Computed values

## EuP₂O₄I [P4/mmm, tetragonal]
hybrid DFT (HSE06) results
heat of formation: -1.24 eV per atom

## LaAg₂Zn [R3̄m, rhombohedral], at the lattice parameters of SrAg₂Zn
LAK results
calculated E_gap: 0.00 eV

## CdAlGaSe₃Te [P1, triclinic]
DFT-LDA results
calculated E_gap: 1.42 eV

## K2HOCl [P21/m], +1% uniaxial strain along [001]
DFT (PBEsol) results
strain energy Es: 0.201 meV atom⁻¹
uniaxial stress (+ tensile, − compressive): 0.311 GPa

## TiNb₂Ru₅Al₂ [P4/mmm, tetragonal]
DFT (PBEsol) results
heat of formation: -0.56 eV per atom

## Ag2CdS4 [I41/a]
DFT (PBEsol) results
heat of formation: -0.06 eV per atom

## CaMgTe₂ [R3̄m, rhombohedral]
DFT-LDA results
Debye temperature from elastic constants: 266.3 K

## Ruddlesden-Popper Ba2ZrO4 [I4/mmm]
SevenNet-l3i5+D3(BJ) (machine-learned potential) results
remark: without LO-TO splitting
maximum zone-center phonon frequency (no LO-TO splitting): 524 1/cm

## Mg4ZnCdS6 [C2/m], at 20 GPa
DD-RSH-CAM results
calculated smallest valence-to-conduction band gap at the same k-point: 3.447 eV

## Ta2O5 [C2/m], -2% biaxial strain in the (100) plane
DFT (PBEsol) results
static dielectric constant ε0: 21.4
observed: unstrained Ta2O5 (phase not stated): static permittivity 25 (bulk material)

## CaAlSi [Cmcm]
PET-OMat-S (machine-learned potential) results
isotropic shear modulus μ (Hill approximation): 37.48 GPa
polycrystalline Young's modulus (Hill): 93.28 GPa
polycrystalline Poisson's ratio ν (Hill average): 0.244
longitudinal wave velocity of the polycrystalline aggregate: 6.644 km/s
isotropic aggregate VS: 3.865 km/s
Debye temperature from elastic constants: 462.8 K

## HfRu₄VN₆ [P3m1, trigonal]
hybrid DFT (HSE06) results
remark: doubtful: it includes the strain energy of another functional's geometry
heat of formation: -0.06 eV per atom

## YAlV₂O₈ [I4̄, tetragonal]
r²SCAN+D3(BJ)-ATM results
remark: without LO-TO splitting
maximum zone-center phonon frequency (no LO-TO splitting): 862 1/cm

## CdGa2Se4 [P-42m]
DFT (r2SCAN) results
volume per atom: 26.1 Å³/atom
observed: CdGa2Se4 (I-4): volume 25.28 Å³/atom (diffraction)

## BaRhCoP₂ [I4̄m2, tetragonal], at the lattice parameters of BaRhCoAs₂
DFT (r2SCAN) results
softest optical mode frequency at q = 0 (negative if unstable): 66.21 1/cm

## ordered Sn₀.₅Ge₀.₂Si₀.₃ [Imm2, orthorhombic], under biaxial strain of -2.4% in the (100) plane
HISS results
volume per atom: 26.2 Å³/atom